DFT results

Calculations on orthorhombic HgInLaS3 (Cmcm) (+1% uniaxial strain along [100]) with GGA-PBEsol yield an average volume per atom of 27.1 Å3/atom. Calculations on PdAg$_2$Se (Cmcm, no. 63) (-2.25% biaxial strain in the (001) plane) with r²SCAN yield an average volume per atom of 18.4 Å3/atom. With LDA, we obtain for Pd$_7$Tl (Fm-3m, no. 225) an average volume per atom of 14.9 Å3/atom. Calculations on ZrTiN$_2$ (Cm, no. 8) with SevenNet-0 (machine-learned potential) yield an average volume per atom of 11.0 Å3/atom. Calculations on La2NTeF (C2/m) with r²SCAN yield an average volume per atom of 23.5 Å3/atom. With r²SCAN, we obtain for Nb$_4$CN$_3$ (Cmmm, no. 65) an average volume per atom of 10.9 Å3/atom. Calculations on Mn5Cu (Cmmm) with GGA-PBEsol yield an average volume per atom of 10.8 Å3/atom. With GFN1-xTB (tight binding), we obtain for Ga3Al2As5 (I-4m2) (+3% uniaxial strain along [100]) an average volume per atom of 23.3 Å3/atom. With vdW-DF-C09, we obtain for Ag$_3$CuSe$_2$ (R32, no. 155) (-0.5% biaxial strain in the (11-20) plane) an average volume per atom of 20.9 Å3/atom. Calculations on Cu$_3$Ag$_3$Sn$_2$Sb$_2$ (Pm, no. 6) with HSE yield an average volume per atom of 19.7 Å3/atom. Calculations on Rb$_4$HfTe$_4$ (I-42m, no. 121) with SevenNet-0+D3(BJ) (machine-learned potential) yield an average volume per atom of 54.4 Å3/atom. Calculations on Cd$_2$HgZn$_2$Te$_5$ (R3m, no. 160) with r²SCAN yield an average volume per atom of 32.6 Å3/atom. With GGA-PBEsol, we obtain for Y4CGa2 (I4/mmm) an average volume per atom of 23.3 Å3/atom. Calculations on MgPb$_4$SSe$_4$ (I4/m, no. 87) (-0.5% biaxial strain in the (001) plane) with SG4 yield an average volume per atom of 26.0 Å3/atom. Calculations on Ti$_5$MoCo$_4$ (P4/mmm, no. 123) (+2.25% biaxial strain in the (001) plane) with SevenNet-0 (machine-learned potential) yield an average volume per atom of 13.9 Å3/atom. With GGA-PBEsol, we obtain for CaScAl$_6$ (P4/mmm, no. 123) an average volume per atom of 18.0 Å3/atom. Calculations on Sc$_3$CoZn$_2$ (P4/mmm, no. 123) with vdW-DF-cx yield an average volume per atom of 16.9 Å3/atom. Calculations on Ti$_3$NO$_2$ (P-3m1, no. 164) with r2SCAN+rVV10 yield an average volume per atom of 9.7 Å3/atom. With GGA-PBEsol, we obtain for Sn$_7$Ge$_4$Si (P3m1, no. 156) an average volume per atom of 29.3 Å3/atom. With HSE, we obtain for Ba$_2$ZnAsBi (P2$_1$/m, no. 11) (-2% biaxial strain in the (010) plane) an average volume per atom of 35.4 Å3/atom. Calculations on Ni2CuSn (Fm-3m) (+2% uniaxial strain along [110]) with HSE yield an average volume per atom of 13.0 Å3/atom. Experiment gives unstrained Ni2CuSn (Fm-3m) a volume of 13.05 Å³/atom (diffraction). Calculations on Ta$_2$Cr$_2$AlC$_3$ (P6$_3$/mmc, no. 194) (-1% biaxial strain in the (0001) plane) with GGA-PBEsol yield an average volume per atom of 11.1 Å3/atom. With HSE, we obtain for SrAgAsS$_4$ (I-4, no. 82) an average volume per atom of 29.7 Å3/atom. With PET-MAD-S 1.6 (machine-learned potential), we obtain for HfTiP (P-62m) (-0.5% uniaxial strain along [11-20]) an average volume per atom of 16.0 Å3/atom. With GGA-PBEsol, we obtain for GeSb$_2$Se$_2$Te$_2$ (R-3m, no. 166) (at 1 GPa) an average volume per atom of 25.6 Å3/atom. Calculations on Y$_4$Sb$_3$Bi (P2/c, no. 13) with PET-OMat-S (machine-learned potential) yield an average volume per atom of 30.4 Å3/atom. With GGA-PBEsol, we obtain for TiSn$_3$S$_7$Se (R3m, no. 160) an average volume per atom of 22.7 Å3/atom. Calculations on Ga$_2$InPAs$_2$ (Imm2, no. 44) with r²SCAN yield an average volume per atom of 23.7 Å3/atom. With mBEEF, we obtain for Sn$_3$SeTe$_2$ (I4/mmm, no. 139) (at 1 GPa) an average volume per atom of 29.6 Å3/atom. Calculations on Fe2Ni9As (P4/mmm) with MACE-MPA-0 (machine-learned potential) yield an average volume per atom of 11.3 Å3/atom. With GGA-PBEsol, we obtain for CaCd$_3$Se$_2$Te$_2$ (P3m1, no. 156) an average volume per atom of 32.9 Å3/atom. With GGA-PBEsol, we obtain for InAl3B2N6 (P3m1) (at 10 GPa) an average volume per atom of 9.3 Å3/atom.